Simulation summary

crystal & space group & system & functional & result & measured \\
\hline
Sc6InN7 & Immm & - & DFT-PBEsol & calculated band gap 0.30 eV & - \\
Sn4Si3C & P3m1 & - & rSCAN & density of states within about 0.2 eV of the Fermi level 0.086 states/eV per atom & - \\
chalcopyrite copper gallium diselenide & I-42d, tetragonal & at a pressure of 0.5 GPa & DFT (r2SCAN) & volume 21.7 Å³/atom & CuGaSe2 (I-42d) at ambient pressure: volume 21.76 Å³/atom (293 K, diffraction) \\
tetragonal Zr2Co & I4/mmm, tetragonal & - & N12 & formation energy -0.21 eV/atom & Zr2Co (I4/mcm): formation enthalpy -79.19 kJ/mol (298 K, direct synthesis calorimetry) \\